First-principles data

According to PET-OMat-S (machine-learned potential), Ge$_3$Si (No. 160) (biaxially strained by -2.25% in the (0001) plane, cell otherwise fixed) has a strain energy of 12.71 meV/atom and a mean biaxial stress (tension positive) of -4.175 GPa. According to PET-OMat-S (machine-learned potential), SnSi3 (P3m1) (at 1 GPa) (remark: without LO-TO splitting) has a maximum zone-center phonon frequency (no LO-TO splitting) of 451 1/cm. At the LAK level, SrSn$_2$As$_2$ (No. 166) (using the NaSn$_2$As$_2$ cell parameters) (remark: doubtful) shows a density of electronic states g(E) within roughly 0.2 eV on either side of the Fermi level of 0.054 states/eV per atom. At the HSE06@PBE level, InGa$_2$P$_3$ (No. 44) (+1% equibiaxial strain in (001)) shows a computed lowest direct bandgap of 2.035 eV. According to rev-vdW-DF2, GeSi$_3$C$_3$Sn (No. 156) has a lattice parameter a of 3.092 Å, a unit-cell parameter c of 13.79 Å, a density of 4.530 g/cc and an average nearest-neighbor distance of 2.010 Å. According to hybrid DFT (HSE06), SnGeTe$_2$ (No. 227) (remark: doubtful: it includes the strain energy of another functional's geometry) has a ΔE relative to the R-3m configuration of 0.199 meV/atom. According to DFT (PBE), GeSn$_2$N$_4$ (No. 122) has a polycrystalline shear modulus in the Voigt-Reuss-Hill approximation of 51.19 GPa, a polycrystalline Young's modulus (Hill) of 128.0 GPa, an elastic modulus C$_{11}$ of 113.7 GPa, an elastic modulus C$_{12}$ of 88.04 GPa and an elastic modulus C$_{13}$ of 55.86 GPa. According to DFT (PBE), wurtzite GaSb (P63mc) has a volume of 30 Å³/atom. At the PBE+D3(BJ) level, VS2 (P-3m1) (remark: without LO-TO splitting) shows a maximum zone-center phonon frequency (no LO-TO splitting) of 451 1/cm. Experimentally, VS2 (P-3m1) has a highest zone-centre phonon of 390 cm⁻¹ (powder, 5 K, far-infrared absorption in a CsI pellet). At the DFT-LDA level, NiSi$_2$ (No. 225) shows a volume of 13 Å³/atom. Experiment gives it a volume of 13.17 Å³/atom (diffraction). At the DFT (PBE) level, CdZn$_3$Te$_4$ (No. 156) shows a density of 5.460 g/cc, an average nearest-neighbor distance of 2.698 Å, a lattice parameter a of 4.435 Å, a unit-cell parameter c of 14.62 Å and a Te-site bond length averaged over the 4 nearest neighbours of 2.726 Å. At the DFT (PBE) level, TiTaRu$_2$ (No. 10) (using the TiTaAl$_2$ cell parameters) shows an average nearest-neighbor distance of 2.840 Å and a Ru-site bond length averaged over the 12 nearest neighbours of 2.888 Å. According to DFT (r2SCAN), W$_4$MoN$_5$ (No. 187) (under uniaxial strain of +1% in the [0001] direction) has a volume of 10 Å³/atom. At the RPBE level, YMoSi (No. 129) shows a density of electronic states g(E) within roughly 0.2 eV on either side of the Fermi level of 0.843 states/eV per atom. At the hybrid DFT (HSE06) level, RbCuTe (No. 129) (+1% equibiaxial strain in (001)) shows a computed E$_g$ of 1.2 eV. According to GW (G0W0 from PBE), zinc-blende CuCl (F-43m) (-2% uniaxial strain along [001]) has a computed lowest direct bandgap of 1.667 eV. When unstrained CuCl (F-43m) is measured, the band gap is 3.39 eV (low temperature, exciton energy plus binding energy, exciton spectroscopy). At the DFT (r2SCAN) level, Pb$_4$S$_2$SeTe (No. 156) shows a computed lowest direct bandgap of 1.314 eV. According to PET-OMAD-S (machine-learned potential), ScCu$_2$ (No. 139) (15 GPa) (remark: without LO-TO splitting) has a maximum zone-center phonon frequency (no LO-TO splitting) of 313 1/cm. According to DFT (PBE), CsCl-type MnRh has a net magnetic moment μ of 2.0 μB/atom. At the DFT (PBEsol) level, Y$_4$Sc$_3$InN$_8$ (No. 10) (under uniaxial strain of -1% in the [001] direction) shows a harmonic average of the effective mass of holes over crystal directions of 0.403 m_0, a strain energy of 1.378 meV/atom and a uniaxial normal stress (compression negative) of -3.272 GPa. At the DFT (PBEsol) level, Sr$_2$FeVO$_6$ (No. 123) shows a lattice parameter a of 3.812 Å, a unit-cell parameter c of 7.600 Å, a density of 5.685 g/cc and an average nearest-neighbor distance of 2.037 Å. At the rigid-ion Morse (force field) level, Mg$_4$Zn$_3$O$_7$ (No. 166) (+2.4% equibiaxial strain in (0001)) shows a strain energy of 11.52 meV/atom and a mean biaxial stress (tension positive) of 7.920 GPa. According to DFT (PBE), In2GaSc3N6 (Cm) has a volume of 15 Å³/atom. According to DFT (PBE), Ga$_2$NP (No. 115) has a lattice parameter a of 3.569 Å, a unit-cell parameter c of 5.022 Å, a density of 4.787 g/cc, an average nearest-neighbor distance of 2.128 Å, a smallest first-neighbour distance of phosphorus of 2.310 Å and a longest P bond length in the first coordination shell of 2.310 Å.